Calculated properties

Ir₃NbSi₄ (R3); TM (remark: doubtful: it includes the strain energy of another functional's geometry); ΔEf: -0.6 eV atom⁻¹
HfN₂V (I4₁/amd); r2SCAN meta-GGA (remark: not the ground state); ρ: 10.02 g/cm3; mean nearest-neighbour distance: 2.183 Å; cell parameter a: 4.414 Å; cell length c: 8.759 Å; mean distance between the vanadium site and the 6 closest atoms: 2.196 Å
NiRhScSi₂ (I4̄m2); r2SCAN meta-GGA; mean density of states in a window of roughly ±0.2 eV centred on EF: 0.568 states/eV per atom
AsCs₂Mg₂P (P4mm); PET-OMAD-S (machine-learned potential); lowest optical phonon frequency at Γ (imaginary shown as negative): 57.87 1/cm
GePb₃Sn₂ (P3m1); optB88-vdW; ΔEf: 0.2 eV atom⁻¹
Mo8NbW (P-1); BEEF-vdW; mean density of states in a window of roughly ±0.2 eV centred on EF: 0.561 states/eV per atom
CPSc₂ (R3̄m); MACE-MPA-0 (machine-learned potential); incompressibility: 130 GPa
fcc Ag, -0.8% uniaxial deformation along [111]; r2SCAN meta-GGA; cell volume per atom: 17 Å³ per atom; vs observed: unstrained Ag (Fm-3m): volume 16.87 Å³/atom (diffraction)
BrClH₂O₂Sr₂ (P3m1); RPA@r²SCAN; ΔEf: -2.3 eV atom⁻¹
MnPd2Pb (Fm-3m); r2SCAN meta-GGA; lowest optical phonon frequency at Γ (imaginary shown as negative): 90.75 1/cm
GdHS (P6₃/mmc); r2SCAN meta-GGA; electron effective mass m*: 0.61 m_e
Hf₂LaNaO₆ (R3); HSE06 hybrid DFT; calculated minimum direct band gap: 5.871 eV; Hill shear modulus: 78.54 GPa; Hill-averaged Young's modulus: 200.4 GPa; elastic stiffness coefficient c11: 290.1 GPa; elastic stiffness coefficient c12: 117.7 GPa; elastic stiffness coefficient c13: 90.55 GPa
AlGa₄InN₆ (P3m1); HSE06 hybrid DFT; calculated band gap Eg: 2.2 eV
NbPdSi (P63/mmc); GGA-PBEsol; mean density of states in a window of roughly ±0.2 eV centred on EF: 0.541 states/eV per atom; Hill shear modulus: 72.30 GPa; Hill-averaged Young's modulus: 194.2 GPa; elastic stiffness coefficient c11: 332.4 GPa; elastic stiffness coefficient c12: 185.2 GPa; elastic stiffness coefficient c13: 148.9 GPa
V6N (P-31m), on the lattice of Ti6N; HSE12s; mean density of states in a window of roughly ±0.2 eV centred on EF: 0.798 states/eV per atom
Pb2Br2ICl (Pm); optPBE-vdW (remark: doubtful: the cell and its end members may not have kept one structure); mixing enthalpy with respect to P21/m PbBrI and P21/m PbBrCl: 14.34 meV atom⁻¹
CdPSbSn (I2₁2₁2₁); TPSSh (remark: doubtful: the gap is so narrow that the bands may be crossed or inverted); calculated minimum direct band gap: 0.110 eV
C₂N₂TaZr₃ (P6̄m2); GGA-PBEsol; ΔEf: -1.3 eV atom⁻¹
AuBaSn (P6₃/mmc), under biaxial strain of +0.75% in the (112̄0) plane; HSEsol; calculated band gap Eg: 0.0 eV
CsSbSr (P4/nmm); GGA-PBEsol; electron effective mass m*: 0.21 m_e
Sr3CaPt4Ga2 (C2); BEEF-vdW; cell volume per atom: 24 Å³ per atom
W2GaC (P63/mmc); MS-PBEl; mean density of states in a window of roughly ±0.2 eV centred on EF: 0.523 states/eV per atom
MgNZr₃ (Pmmm), biaxially strained by -3.6% in the (100) plane, cell otherwise fixed; r2SCAN meta-GGA (remark: without LO-TO splitting); highest Γ-point phonon frequency: 662 1/cm
CaRhSi₃ (I4mm), at the lattice parameters of CaRhGe₃; BEEF-vdW; calculated band gap Eg: 0.0 eV
HfZrSe2Te2 (Cm); rVV10; cell volume per atom: 29 Å³ per atom
anticotunnite Li₂O, under biaxial strain of +2.4% in the (001) plane; r2SCAN meta-GGA; longest center-to-vertex distance in the Li coordination polyhedron: 2.139 Å; out-of-plane strain normal to (001): -1.235 %
Au₂SbSn (R3̄m), under biaxial strain of +1.5% in the (112̄0) plane; r²SCAN+rVV10; cell volume per atom: 23 Å³ per atom
delafossite CuO₂Y (R3̄m), -2% uniaxial deformation along [112̄0]; DFT-LDA; cell volume per atom: 15 Å³ per atom
C₃Ti₂V (Immm); GGA-PBEsol; incompressibility: 288 GPa
CsLaO₈Te₂ (P3̄m1); BEEF-vdW; elastic stiffness coefficient c33: 15.51 GPa; elastic stiffness coefficient c44: 11.92 GPa; Poisson's ratio (Hill): 0.250; vL (polycrystal): 2.889 km/s; transverse elastic wave velocity in the polycrystal: 1.669 km/s; elastic Debye temperature θD: 189.2 K
Li3MoO3F3 (R3), at 4.5 GPa; r2SCAN meta-GGA; volume change: -5.669 %
CoMnZn₄ (P4/mmm), -3% strain along [100], no Poisson relaxation; DFT-LDA; mean density of states in a window of roughly ±0.2 eV centred on EF: 0.583 states/eV per atom; largest atomic spin magnetic moment: 2.467 μ_B